{"formula": "SrBaSi", "sg": "F-43m", "xc": "DFT-r2SCAN", "lattice constant a [Å]": 7.838, "density [g/cm³]": 3.490, "nearest-neighbor distance averaged over all atoms [Å]": 3.394}
{"formula": "ordered ZnYCuAs1.5P0.5", "sg": "Cm", "case": "+2% biaxial strain in the (001) plane", "xc": "DFT-r2SCAN", "lattice constant a [Å]": 15.36, "b-axis lattice constant [Å]": 4.142, "c-axis length [Å]": 6.993, "density [g/cm³]": 5.917, "nearest-neighbor distance averaged over all atoms [Å]": 2.540, "shortest Y–neighbor distance in the first coordination shell [Å]": 2.850}
{"formula": "Sc2YS3", "sg": "P-3m1", "xc": "DFT-r2SCAN", "lattice constant a [Å]": 3.757, "c-axis length [Å]": 9.228, "density [g/cm³]": 4.048, "nearest-neighbor distance averaged over all atoms [Å]": 2.637}
{"formula": "ordered Ge2.5Si0.5N4", "sg": "F-43m", "case": "+1.5% biaxial strain in the (111) plane", "xc": "DFT-r2SCAN", "lattice constant a [Å]": 8.206, "density [g/cm³]": 6.051, "nearest-neighbor distance averaged over all atoms [Å]": 1.894, "shortest N–neighbor distance in the first coordination shell [Å]": 1.810, "largest N–ligand distance in the first coordination shell [Å]": 2.024, "lattice strain perpendicular to the (111) planes [%]": -0.432}
{"formula": "B2ClBr5", "sg": "Pm", "xc": "HSE06+D3", "lattice constant a [Å]": 6.571, "b-axis lattice constant [Å]": 7.199, "c-axis length [Å]": 6.596, "density [g/cm³]": 2.798, "nearest-neighbor distance averaged over all atoms [Å]": 1.853, "β angle of the conventional unit cell [deg]": 119.7}
{"formula": "LT-zirconium molybdate", "case": "+1% uniaxial strain along [010]", "xc": "DFT-r2SCAN", "lattice constant a [Å]": 5.889, "b-axis lattice constant [Å]": 7.414, "c-axis length [Å]": 9.176, "density [g/cm³]": 3.408, "nearest-neighbor distance averaged over all atoms [Å]": 1.782, "shortest Zr–neighbor distance in the first coordination shell [Å]": 2.050, "expt.": "ZrMo2O8 (Pmn21): a = 5.879, b = 7.329, c = 9.13 Å (295 K, powder X-ray diffraction, on the paper's own axes); unstrained ZrMo2O8 (monoclinic, C2/c): density 4.771 g/cm³ (powder, X-ray density, X-ray diffraction)"}
{"formula": "ordered BCl1.5I1.5", "sg": "P-6", "xc": "HSE06+D3", "lattice constant a [Å]": 7.130, "c-axis length [Å]": 7.147, "density [g/cm³]": 2.685, "nearest-neighbor distance averaged over all atoms [Å]": 1.922, "shortest I–neighbor distance in the first coordination shell [Å]": 2.110, "largest I–ligand distance in the first coordination shell [Å]": 2.110}
{"formula": "PdIrO4", "sg": "Cmmm", "xc": "DFT-r2SCAN", "lattice constant a [Å]": 6.359, "b-axis lattice constant [Å]": 6.375, "c-axis length [Å]": 3.185, "density [g/cm³]": 9.327, "nearest-neighbor distance averaged over all atoms [Å]": 1.949, "avg. distance from Pd to its 6 NNs [Å]": 2.020}
{"formula": "ordered Ba0.5Sr0.5Al2S2Se2", "sg": "C222", "case": "at 2 GPa", "xc": "DFT-r2SCAN", "lattice constant a [Å]": 6.033, "b-axis lattice constant [Å]": 10.77, "c-axis length [Å]": 10.86, "density [g/cm³]": 3.656, "nearest-neighbor distance averaged over all atoms [Å]": 2.417, "shortest Ba–neighbor distance in the first coordination shell [Å]": 3.236}
{"formula": "Hf2N2O", "sg": "I4/mmm", "xc": "DFT-r2SCAN", "lattice constant a [Å]": 3.981, "c-axis length [Å]": 10.82, "density [g/cm³]": 7.767, "nearest-neighbor distance averaged over all atoms [Å]": 2.016}
{"formula": "LuSbI6", "sg": "C2", "case": "-1% biaxial strain in the (001) plane", "xc": "r2SCAN+D3(BJ)", "lattice constant a [Å]": 7.379, "b-axis lattice constant [Å]": 12.78, "c-axis length [Å]": 7.415, "density [g/cm³]": 5.324, "nearest-neighbor distance averaged over all atoms [Å]": 2.974, "shortest Lu–neighbor distance in the first coordination shell [Å]": 2.967}
{"formula": "ordered AlTe0.75Se0.25At", "sg": "P1", "case": "at 2 GPa", "xc": "HSE06+D3", "lattice constant a [Å]": 7.921, "b-axis lattice constant [Å]": 8.059, "c-axis length [Å]": 8.275, "density [g/cm³]": 5.926, "nearest-neighbor distance averaged over all atoms [Å]": 2.545, "shortest Al–neighbor distance in the first coordination shell [Å]": 2.453}
{"formula": "Ga2SrTe4", "sg": "Cccm", "xc": "DFT-HSE06", "lattice constant a [Å]": 6.768, "b-axis lattice constant [Å]": 11.77, "c-axis length [Å]": 11.83, "density [g/cm³]": 5.202, "nearest-neighbor distance averaged over all atoms [Å]": 2.751, "expt.": "a = 6.74, b = 11.621, c = 11.634 Å (diffraction, on the paper's own axes)"}
{"formula": "SnAuCu", "sg": "I4/mmm", "case": "+1.5% uniaxial strain along [110]", "xc": "DFT-r2SCAN", "lattice constant a [Å]": 4.144, "c-axis length [Å]": 12.71, "density [g/cm³]": 11.54, "nearest-neighbor distance averaged over all atoms [Å]": 2.684, "shortest Au–neighbor distance in the first coordination shell [Å]": 2.654, "largest Au–ligand distance in the first coordination shell [Å]": 2.972}
{"formula": "GaAuS2", "sg": "Cc", "xc": "DFT-r2SCAN", "lattice constant a [Å]": 8.640, "b-axis lattice constant [Å]": 8.612, "c-axis length [Å]": 6.262, "density [g/cm³]": 6.266, "β angle of the conventional unit cell [deg]": 131.2}
{"formula": "lanthanum scandate", "sg": "P2_1/m", "xc": "DFT-PBEsol", "lattice constant a [Å]": 6.110, "b-axis lattice constant [Å]": 3.986, "c-axis length [Å]": 6.661, "density [g/cm³]": 4.942, "nearest-neighbor distance averaged over all atoms [Å]": 2.086, "β angle of the conventional unit cell [deg]": 106.1, "expt.": "LaScO3 (perovskite, Pnma): density 5.786 g/cm³ (from unit-cell volume)"}
{"formula": "silver thiophosphate", "sg": "Pmn2_1", "case": "-0.5% biaxial strain in the (100) plane", "xc": "DFT-r2SCAN", "lattice constant a [Å]": 7.677, "b-axis lattice constant [Å]": 6.875, "c-axis length [Å]": 6.477, "density [g/cm³]": 4.690, "nearest-neighbor distance averaged over all atoms [Å]": 2.232, "shortest S–neighbor distance in the first coordination shell [Å]": 2.046, "expt.": "Ag3PS4 (Pmn21): a = 7.638, b = 6.853, c = 6.498 Å (single crystal, 296 K, single-crystal XRD, on the paper's own axes)"}
{"formula": "BAl3N3P", "sg": "Amm2", "xc": "DFT-r2SCAN", "lattice constant a [Å]": 3.144, "b-axis lattice constant [Å]": 6.308, "c-axis length [Å]": 8.970, "density [g/cm³]": 3.076, "nearest-neighbor distance averaged over all atoms [Å]": 1.808, "avg. distance from Al to its 3 NNs [Å]": 1.914}
{"formula": "InGaPAs", "sg": "R3m", "case": "-1.5% biaxial strain in the (0001) plane", "xc": "DFT-HSE06", "lattice constant a [Å]": 4.030, "c-axis length [Å]": 40.58, "density [g/cm³]": 5.070, "nearest-neighbor distance averaged over all atoms [Å]": 2.447, "shortest Ga–neighbor distance in the first coordination shell [Å]": 2.363, "largest Ga–ligand distance in the first coordination shell [Å]": 2.466}
{"formula": "hexagonal iron germanide", "case": "-1.2% uniaxial strain along [1-100]", "xc": "DFT-r2SCAN", "lattice constant a [Å]": 4.947, "c-axis length [Å]": 4.116, "density [g/cm³]": 7.280, "nearest-neighbor distance averaged over all atoms [Å]": 2.484, "shortest Fe–neighbor distance in the first coordination shell [Å]": 2.473, "largest Fe–ligand distance in the first coordination shell [Å]": 2.510, "expt.": "unstrained FeGe (P6/mmm): a = 5.002, c = 4.055 Å"}
{"formula": "CaClI", "sg": "C2/m", "case": "-3% uniaxial strain along [001]", "xc": "HSE06+D3", "lattice constant a [Å]": 14.31, "b-axis lattice constant [Å]": 4.362, "c-axis length [Å]": 7.200, "density [g/cm³]": 3.178, "nearest-neighbor distance averaged over all atoms [Å]": 2.851, "shortest Ca–neighbor distance in the first coordination shell [Å]": 2.723}
{"formula": "Sn2Au", "sg": "R-3m", "xc": "DFT-r2SCAN", "lattice constant a [Å]": 4.657, "c-axis length [Å]": 12.13, "density [g/cm³]": 9.503, "nearest-neighbor distance averaged over all atoms [Å]": 2.896, "shortest Sn–neighbor distance in the first coordination shell [Å]": 2.896, "largest Sn–ligand distance in the first coordination shell [Å]": 3.445, "expt.": "Sn2Au (ε, orthorhombic, Pbca): density 10.07 g/cm³"}
{"formula": "BaAg2SnS2Se2", "sg": "C2", "xc": "DFT-PBEsol", "lattice constant a [Å]": 10.67, "b-axis lattice constant [Å]": 7.240, "c-axis length [Å]": 6.917, "density [g/cm³]": 5.604, "nearest-neighbor distance averaged over all atoms [Å]": 2.560, "β angle of the conventional unit cell [deg]": 129.7}
{"formula": "titanium orthosilicate", "sg": "I-4", "xc": "DFT-PBEsol", "lattice constant a [Å]": 5.591, "c-axis length [Å]": 7.908, "density [g/cm³]": 1.880, "nearest-neighbor distance averaged over all atoms [Å]": 1.655, "shortest O–neighbor distance in the first coordination shell [Å]": 1.627, "largest O–ligand distance in the first coordination shell [Å]": 1.797}